Within SCAN, ordered CsK0.5Rb0.5Se3 (Cm) (remark: doubtful: it includes the strain energy of another functional's geometry) is found to have a formation energy of -0.96 eV per atom.
A substitutional bismuth impurity at the arsenic site in Zr3Ti3SiAs2 (P31m) (substituted fraction x = 1/6) was studied in SevenNet-0 (machine-learned potential), where its substitution energy equals 1.89 eV.
a (11-20)-oriented Zr2GaC surface (R3m) (6.6-Å-thick slab) was studied in r²SCAN+SOC, where its work function equals 2.70 eV.
WSe2 (P-6m2) was studied in r²SCAN+rVV10, where its theoretical widest gap near the Fermi level equals 1.184 eV and its theoretical gap between filled and empty levels equals 1.184 eV. Experimentally, WSe2 (P-6m2) has an optical gap of 1.67 eV (film, 1 layer, photoluminescence).
Within PET-MAD-S 1.6 (machine-learned potential), InN (P42/mnm) is found to have a shear modulus (Hill average) of 45.91 GPa, a Young's modulus (Hill average) of 123.2 GPa, an elastic constant C11 of 162.2 GPa, an elastic constant C12 of 104.1 GPa, an elastic constant C13 of 104.5 GPa and an elastic constant C33 of 239.8 GPa.
Within HSE06, B2 IrAl (Pm-3m) is found to have a density of states within about 0.4 eV of the Fermi level of 0.178 states/eV per atom.
Within PBEsol, Na substituting for Hf in tetragonal SrHfO3 (I4/mcm) (1 in 6) (remark: doubtful) is found to have a net spin moment of the cell of 0.125 μB and a largest spin moment on one atom of 0.025 μB.
Within HSE06, a substitutional magnesium impurity at the aluminum site in gamma TiAl (6.25% Mg-doped) is found to have a density of states within about 0.4 eV of the Fermi level of 0.622 states/eV per atom.
a (010)-oriented FrSeO2F surface (P21/m) (9.9-Å-thick slab) was studied in r2SCAN, where its ionization potential equals 6.76 eV.
Nb4Mo3Fe (Pmmm) was studied in r2SCAN, where its density of states within about 0.4 eV of the Fermi level equals 0.735 states/eV per atom, its spin polarisation near the Fermi level equals 8.91 % and its largest spin moment on one atom equals 2.147 μB.
Ti2VSi2Ge (Cmmm) was studied in HSE06, where its density of states within about 0.2 eV of the Fermi level equals 0.434 states/eV per atom.
Within HSE06, a (110)-oriented Hf2Pt2InSb surface (I-42d) (4.5-Å-thick slab) is found to have an electron affinity of 3.84 eV.
Within LDA, Se substituting for Te in Y6ZnTe2 (P-62m) (1 in 6) (remark: doubtful: it includes the strain energy of another functional's geometry) is found to have a substitution energy of -0.21 eV.
Within r2SCAN, Tl substituting for Al (site 2 of 3) in La2PtCu3Al4 (P-4m2) (1 in 16) is found to have a substitution energy of 0.75 eV.
a (10-10)-oriented Nb4V2C3 surface (P31m) (4.6-Å-thick slab) was studied in r2SCAN, where its mean distance to the nearest neighbour equals 2.022 Å, its distance between the film's outermost nuclei equals 3.041 Å and its shortest distance between two atoms equals 1.938 Å.
A substitutional aluminum impurity at the gallium site in LaZn5Ga2 (Immm) (substituted fraction x = 1/8) was studied in HSE06, where its density of states within about 0.4 eV of the Fermi level equals 0.241 states/eV per atom.
Within r2SCAN, a substitutional lead impurity at the arsenic site in filled skutterudite LaRu4As12 (Im-3) (substituted fraction x = 1/24) is found to have a substitution energy of 1.70 eV.
As substituting for S (site 2 of 3) in Y3CuSiS7 (P63) (1 in 14) was studied in r²SCAN+rVV10, where its net spin moment of the cell equals 1 μB and its largest spin moment on one atom equals 0.254 μB.
Within PBEsol, a (100)-oriented La4Ag3Sn surface (I4/mmm) (8.1-Å-thick slab) is found to have a density of states within about 0.2 eV of the Fermi level of 1.096 states/eV per atom.
Within PET-OMat-S (machine-learned potential), TiCuGeSi (P4/nmm) is found to have a lowest optical phonon at the zone centre (negative if imaginary) of 124.9 cm⁻¹.
Within r²SCAN+D3(BJ), the (100) surface of Zr4N3 (I4/mmm) (6.8 Å film) is found to have a surface energy of 1.92 J/m².
Within HISS, ordered TiPdNiIn0.5Al0.5 (P-4m2) is found to have a density of states within about 0.4 eV of the Fermi level of 0.518 states/eV per atom.
Within r²SCAN+rVV10, a (110)-oriented IrCoGa2 surface (P4/mmm) (4.2-Å-thick slab) is found to have a net magnetic moment of 0.36 μB per atom.
Within HSE06, the (100) surface of ZrFeNiSi2 (I-4m2) (7.4 Å film) (remark: doubtful: it includes the strain energy of another functional's geometry) is found to have a surface energy of 2.81 J/m².